DFT results

| crystal | space group | case | measured | theory | atomic volume [Å3/atom] |
|---|---|---|---|---|---|
| GaAl$_{2}$PAs$_{2}$ | P3m1 | uniaxially strained by -0.75% along [0001] | - | PET-MAD-S 1.6 (machine-learned potential) | 21.9 |
| ZnSn5O6 | P4mm | - | - | PBE+D3(BJ) | 17.3 |
| Zn$_{2}$SSe | P3m1 | uniaxially strained by +2% along [11$\bar{2}$0] | - | DFT (PBE) | 22.1 |
| Ge$_{3}$Si$_{3}$N$_{8}$ | P$\bar{6}$ | -1.6% equibiaxial strain in (0001) | - | DFT (PBEsol) | 11.1 |
| TiNbMoSi$_{6}$ | P2 | - | - | WC | 13.9 |
| CuAuBr$_{2}$ | R$\bar{3}$m | - | - | PET-OMat-S (machine-learned potential) | 21.8 |
| B20 CoGe | P213 | at 15 GPa | - | SevenNet-0 (machine-learned potential) | 11.7 |
| Y$_{3}$Si$_{2}$F | P$\bar{4}$m2 | - | - | DFT (PBEsol) | 22.7 |
| ordered In0.5Ga0.5AlSe3 | No. 6 | - | - | DFT (PBEsol) | 25.8 |
| CoNiSi$_{4}$ | R$\bar{3}$m | uniaxially strained by +1.5% along [0001] | - | PET-OMAD-S (machine-learned potential) | 12.7 |
| Pb$_{2}$CGe | R3m | - | - | DFT (PBEsol) | 24.7 |
| In4Ga2P3Sb3 | Cm | -1.6% biaxial strain in the (001) plane | - | DFT (PBEsol) | 27.2 |
| NiAl$_{4}$ | R$\bar{3}$m | - | - | BLYP | 15.8 |
| InAlSb2 | R3m | at 8 GPa | - | r2SCAN+D4 | 28.3 |
| NdFe4Ni4Al4 | I4/mmm, tetragonal | - | - | DFT (PBE) | 13.7 |
| β-quartz GeO$_{2}$ | P6$_{2}$22 | - | GeO2 (P42/mnm): volume 9.26 Å³/atom (diffraction) | RPBE | 17.4 |